Calculated properties

With AFQMC on the volume (with the RPA's size correction), we obtain for AlWO$_{4}$ (No. 12) an AFQMC equilibrium volume of 9.88 A^3/atom, an auxiliary-field quantum Monte Carlo correction to the volume of -0.2 % and a bulk modulus from auxiliary-field quantum Monte Carlo of 272 GPa. In experiments on it, the volume is 9.78 Å³/atom (diffraction).